First-principles data

With HSEsol, we obtain for the (110) surface plane of CuRu$_2$Ti$_3$ (P4/mmm, No. 123) (8.6 Å thick) a density of states within about 0.2 eV of the Fermi level of 0.511 states/eV per atom. Calculations on Co$_6$FeMn$_5$ (Cmmm, No. 65) with DFT-PBEsol yield a bulk modulus of 225 GPa. Calculations on ZrTi4Mn (C2/m) with HISS yield a density of states within about 0.4 eV of the Fermi level of 0.473 states/eV per atom. Calculations on the (100) surface plane of CNaNpO$_5$ (Pmn2$_1$, No. 31) (4.9 Å thick) with DFT (r2SCAN) yield an ionization energy of 4.28 eV. With mBEEF, we obtain for Ca6Mg2O (Fm-3m) a density of states within about 0.2 eV of the Fermi level of 0.627 states/eV per atom. With DFT (r2SCAN), we obtain for Ge substituting for Al in Zr6RhAl2 (P-62m) (1 in 6) a substitution energy of -0.93 eV. With HISS, we obtain for a Te-on-Se substitution (TeSe) (site 4 of 4) in ordered Hf$_{0.5}$Zr$_{0.5}$SSe (P3m1, No. 156) (1-in-16 replacement) a calculated widest gap near the Fermi level of 1.161 eV and a calculated gap between filled and empty levels of 1.161 eV. Calculations on Fe$_5$Ga$_3$ (Cmmm, No. 65) with DFT-PBEsol yield a density of states within about 0.4 eV of the Fermi level of 0.865 states/eV per atom, a spin polarisation near the Fermi level of -55.80 % and a largest spin moment on one atom of 2.068 μB. With RS-DDH, we obtain for AsCsZn (P-6m2, No. 187) a calculated widest gap near the Fermi level of 1.063 eV and a calculated gap between filled and empty levels of 1.063 eV. Calculations on the (110) surface plane of BrClPb (Pnma, No. 62) (5.9 Å thick) with hybrid DFT (HSE06) yield a calculated band gap of 4.35 eV. Calculations on AuCuGe$_2$La (I-4m2, No. 119) with r2SCAN-L yield a density of states within about 0.4 eV of the Fermi level of 0.279 states/eV per atom. Calculations on the (101) surface plane of Al$_3$Ru$_2$Zn (P4/mmm, No. 123) (11.7 Å thick) with DFT (LDA) yield a density of states within about 0.2 eV of the Fermi level of 0.365 states/eV per atom. Calculations on SnTi$_3$ (I4/mmm, No. 139) with optPBE-vdW yield a density of states within about 0.2 eV of the Fermi level of 1.176 states/eV per atom and a mean Fermi velocity of 2.190 10⁵ m/s. With HISS, we obtain for the (10-10) surface plane of Pd$_2$Y$_3$Zn (P-3m1, No. 164) (12.8 Å thick) a density of states within about 0.2 eV of the Fermi level of 0.513 states/eV per atom. With DFT (r2SCAN), we obtain for the (11-20) surface of MgCd2HgTe4 (P3m1) (9.2 Å film) an electron affinity of 3.80 eV. With DFT (LDA), we obtain for a Ni-on-Co substitution (NiCo) in ThCr2Si2-type Co$_2$LaP$_2$ (25% Ni doping) (remark: doubtful: the smearing may have much effect on the result) a net spin moment of the cell of 0.009 μB and a largest spin moment on one atom of 0.003 μB. Calculations on the (100) surface plane of NiTa$_8$ (I4/mmm, No. 139) (9.5 Å thick) with DFT-PBEsol yield a density of states within about 0.2 eV of the Fermi level of 1.123 states/eV per atom. Calculations on Ni$_3$Si$_4$ (C2/m, No. 12) with r2SCAN+rVV10 yield a volume of 12.4 Å³/atom. With DFT (LDA), we obtain for BaCl$_4$Pb (P4/mmm, No. 123) (remark: doubtful: it includes the strain energy of another functional's geometry) an energy of formation of -2.03 eV/atom. Experiment gives undoped MgGeO3 (Pbca) an optical gap of 5.68 eV (polycrystal, 295 K, diffuse reflectance). With DFT-PBEsol, we obtain for Sr substituting for Mg in post-perovskite MgGeO3 (Cmcm) (1 in 6) a calculated widest gap near the Fermi level of 2.498 eV and a calculated gap between filled and empty levels of 2.498 eV. With vdW-DF2, we obtain for MoReS4 (Cm) a calculated band gap of 0.18 eV. Calculations on a neutral O monovacancy (VO) in Ba$_3$OSn (Imma, No. 74) (30 atoms per supercell, pure elements as reference) with BLYP+D3 (remark: doubtful: it includes the strain energy of another functional's geometry) yield a defect formation energy of 7.19 eV. With DFT-PBEsol, we obtain for a Sb-on-W substitution (Sb$_{\mathrm{W}}$) (site 3 of 3) in C$_2$N$_3$V$_2$W$_3$ (P3m1, No. 156) (1-in-12 replacement) a density of states within about 0.4 eV of the Fermi level of 0.301 states/eV per atom. Calculations on the neutral Sn self-interstitial (Sn$_{\mathrm{i}}$) in Mg$_4$Sn$_3$ (Immm, No. 71) (in the magnesium-rich limit, using a cell of 35 atoms) with DFT (r2SCAN) yield a defect formation energy of 1.68 eV.